Formula  Space group  System  Theory  Remark  Highest zone-center phonon frequency [cm-1]  experimental value
sodium hexafluorophosphate (NaPF6)  No. 148  on the lattice of NaAsF6  PBEsol  without LO-TO splitting  804  -
Mg2ZnO3  P-3m1  +0.75% biaxial strain in the (0001) plane  PBEsol  without LO-TO splitting  606  -
Ir2Si  No. 194  at 10 GPa  PBEsol  without LO-TO splitting  388  -
SnZrBa2O6  No. 123  -2.4% biaxial strain in the (110) plane  PBEsol  without LO-TO splitting  795  -
WMoO6  P4/mmm  at 6 GPa  PBE  without LO-TO splitting  1012  -
SiGe  R-3m  -  Tersoff (force field)  without LO-TO splitting  502  Si0.5Ge0.5 (diamond-type random alloy, Fd-3m): highest zone-centre phonon 490 cm⁻¹ (film, 300 K, Raman scattering)
Ag2LiGe  No. 225  -  PBE  without LO-TO splitting  297  -
Ga2PAs  No. 31  -  r²SCAN  without LO-TO splitting  371  -
HgZnSTe  No. 25  -  Stillinger-Weber (force field)  without LO-TO splitting  419  -
ScGa2AlO6  P-6m2  -  MACE-MPA-0 (machine-learned potential)  without LO-TO splitting  778  -
AgCrTe2  R3m  +3% biaxial strain in the (0001) plane  SevenNet-l3i5 (machine-learned potential)  without LO-TO splitting  185  -
Hg4Se3S  P-43m  -  r2SCAN+D4  without LO-TO splitting  236  -
trigonal tellurium  -  -  PET-OMAD-S (machine-learned potential)  without LO-TO splitting  130  highest zone-centre phonon 144 cm⁻¹ (crystalline tellurium (helical chains), Raman spectroscopy)
In4PAs2Sb  No. 156  -  PBEsol  without LO-TO splitting  298  -
GeSi7  P-4m2  -3% biaxial strain in the (001) plane  revPBE  without LO-TO splitting  511  -
titanium monosilicide (TiSi)  No. 65  +1% biaxial strain in the (010) plane  r²SCAN  without LO-TO splitting  357  -
AlBN2  No. 160  -2% biaxial strain in the (0001) plane  PET-OMat-S (machine-learned potential)  without LO-TO splitting  1005  -
Sn3Ru4Si  No. 146  -  PBE  without LO-TO splitting  344  -
Au3In3N2Bi2  P4mm  -  PET-OMat-S (machine-learned potential)  without LO-TO splitting  467  -
TiAl2SrO6  No. 123  -  SevenNet-l3i5 (machine-learned potential)  without LO-TO splitting  984  -
Al2NbTi  No. 225  -  MACE-MPA-0 (machine-learned potential)  without LO-TO splitting  264  -
WInO3  No. 221  -1.5% uniaxial strain along [001]  PBEsol  without LO-TO splitting  550  -
GaAl2AsSb2  Imm2  -  PET-OMat-S (machine-learned potential)  without LO-TO splitting  335  -
lithium niobate (LiNbO3)  No. 99  -  MACE-MPA-0 (machine-learned potential)  without LO-TO splitting  737  LiNbO3 (R-3): highest zone-centre phonon 738 cm⁻¹ (powder, Raman scattering)
Ga5InP6  P3m1  -  GFN1-xTB (tight binding)  without LO-TO splitting  367  -
GaAlAg2S4  No. 82  -  PET-OMAD-S+D3(BJ) (machine-learned potential)  without LO-TO splitting  441  -
Ti2CrB2  P4/mbm  -  PBE  without LO-TO splitting  717  -
Al2CoRu  No. 123  -1.6% biaxial strain in the (001) plane  PBEsol  without LO-TO splitting  387  -
HgCdSSe  No. 156  -  PBEsol  without LO-TO splitting  256  -
zinc selenide (ZnSe)  No. 186  on the lattice of ZnS  PBE  without LO-TO splitting  264  unstrained ZnSe (zinc blende, F-43m): highest zone-centre phonon 205 cm⁻¹ (powder, 300 K, Raman scattering)
VAlC2  No. 156  -  PET-OMat-S (machine-learned potential)  without LO-TO splitting  723  -
K3TaSb2O9  P-3m1  -  MACE-MPA-0+D3(BJ) (machine-learned potential)  without LO-TO splitting  839  -